Computed values

When CdSnGeZnO4 (space group Pm) (+3% shear deformation between [010] and [001]) is calculated with PBEsol (remark: doubtful), the one-third of the trace of the high-frequency dielectric tensor is 10.64 and the mean long-wavelength refractive index is 3.262.
We ran r2SCAN+SOC on M-YTaO4 (space group C2/c) (at 1.5 GPa) and found that its volume is 12.1 Å3/atom. Experiment gives YTaO4 (P2/c) at ambient pressure a volume of 12.22 Å³/atom (diffraction).
When HfIr7 (space group Fm-3m) is calculated with rev-vdW-DF2, the computed energy gap is 0.00 eV.
When Pb2HgSnSe4 (space group R-3m) is calculated with HSE06, the computed energy gap is 0.50 eV.
We ran evGW@r2SCAN on InAl3P2As2 (space group Cmm2) (on the lattice of InAl3P2Sb2) and found that its computed energy gap is 1.85 eV.
When Ba3SrSn2S8 (space group C2) is calculated with HSE06, the computed minimum direct band gap is 3.599 eV.
When Mg2Cd2SeTe3 (space group Fmm2) is calculated with PET-OMAD-S (machine-learned potential), the bulk modulus is 39 GPa.
We ran PBEsol on CdCN2 (space group R-3m) (-0.5% biaxial strain in the (0001) plane) and found that its lowest zone-center optical phonon frequency (negative if imaginary) is 191.8 cm⁻¹, its one-third of the trace of the high-frequency dielectric tensor is 4.627, its mean long-wavelength refractive index is 2.151 and its birefringence (n_e − n_o) is 0.743.
When LiAlSiSe4 (space group I-4) is calculated with r²SCAN, the computed energy gap is 3.14 eV.
When zinc-blende MgSe (+0.75% biaxial strain parallel to (111)) is calculated with DD-r2SCANH, the computed energy gap is 4.37 eV. Measurements on unstrained MgSe (zincblende, F-43m) find a band gap of 4.0 eV.
When VSnO4 (space group I4_1md) is calculated with vdW-DF-cx, the net magnetization is 0.17 Bohr magnetons per atom.
We ran PBEsol on Ni3Cu2Ge (space group Cmmm) (remark: without LO-TO splitting) and found that its maximum zone-center phonon frequency (no LO-TO splitting) is 281 cm⁻¹.
When ClI (space group P21/c) is calculated with HSE06+D3, the volume is 44.8 Å3/atom.
When RbNaH2Cl4 (space group I422) is calculated with HSE06, the computed energy gap is 6.15 eV.
We ran PBEsol on Cs2O8IBr (space group I-4m2) and found that its volume is 21.1 Å3/atom.
When YAgTe2 (space group P-42_1m) is calculated with r²SCAN (remark: doubtful), the static dielectric constant κ is 17.7.
When Ba2OPo (space group P4/nmm) is calculated with HSE06, the computed minimum direct band gap is 2.430 eV, the directionally averaged hole effective mass (harmonic mean) is 0.456 m_0, the Voigt–Reuss–Hill shear modulus is 16.25 GPa, the Young's modulus (Voigt–Reuss–Hill average) is 42.24 GPa, the elastic stiffness c11 is 59.07 GPa and the elastic stiffness c12 is 43.88 GPa.
We ran HSE06 on ScGe2SbSe5 (space group Cm) and found that its volume is 25.4 Å3/atom.
We ran AM05 on K2MgSiS4 (space group I-42m) and found that its volume is 23.6 Å3/atom.
We ran PET-OMat-S (machine-learned potential) on Ca2AgPtIn4 (space group Amm2) and found that its Voigt–Reuss–Hill shear modulus is 23.27 GPa, its Young's modulus (Voigt–Reuss–Hill average) is 61.21 GPa, its highest Gamma-point phonon wavenumber of the calculated cell is 176.9 cm⁻¹, its mixing energy relative to CaPtIn2 and CaAgIn2 in the Cmcm structure is 5.201 meV per atom, its isotropic Poisson ratio (VRH) is 0.315 and its longitudinal sound speed in the polycrystalline material is 3.445 km s⁻¹.
We ran PBEsol on HfZrBi2S2 (space group Imm2) and found that its E_f is -0.81 eV/atom.
When BaSr2Tl3S3Cl3 (space group Cm) (-2% biaxial strain parallel to (001)) is calculated with PBEsol, the strain energy per atom is 3.777 meV per atom and the ⟨σ_∥⟩ (tension positive) is -0.990 GPa.
When Ru2CuAl3 (space group P4/mmm) is calculated with WC, the E_f is -0.56 eV/atom.
We ran r2SCAN+D3(BJ) on Bi2Se2Te (space group Cm) and found that its highest Gamma-point phonon wavenumber of the calculated cell is 169.2 cm⁻¹.
We ran optB88-vdW on LaPdZnSi2 (space group I-4m2) (on the lattice of LaPdZnGe2) and found that its mean density of states in a window of roughly ±0.2 eV centred on E_F is 0.259 states/eV per atom.
When AlSbO4 (space group Cmcm) is calculated with r²SCAN, the E_f is -2.04 eV/atom.
When MgZr2Ta (space group Cmmm) is calculated with PET-MAD-S 1.6 (machine-learned potential), the E_f is 0.07 eV/atom.
When Ba5Mg (space group P4/mmm) is calculated with PBEsol, the lowest zone-center optical phonon frequency (negative if imaginary) is 29.79 cm⁻¹.
We ran PET-OMAD-S (machine-learned potential) on ordered InP0.8Sb0.2 (space group I-4m2) (-3% (001) biaxial strain, out-of-plane dimension fixed) and found that its strain energy per atom is 21.13 meV per atom and its ⟨σ_∥⟩ (tension positive) is -4.440 GPa.
We ran PBEsol on YVO4 (space group Cmcm) and found that its volume is 14.8 Å3/atom. Experimentally, YVO4 (I41/amd) has a volume of 13.28 Å³/atom (diffraction).
We ran r2SCAN+D3(BJ) on CN (space group Pnnm) and found that its lowest zone-center optical phonon frequency (negative if imaginary) is 301.2 cm⁻¹, its one-third of the trace of the high-frequency dielectric tensor is 5.041 and its mean long-wavelength refractive index is 2.245. As measured, CN (Pbca) has a refractive index of 1.462 (film, at 670 nm, 100 K, two-laser interferometry).
When NaBeBi (space group P6_3/mmc) is calculated with HSE06, the bulk modulus is 32 GPa.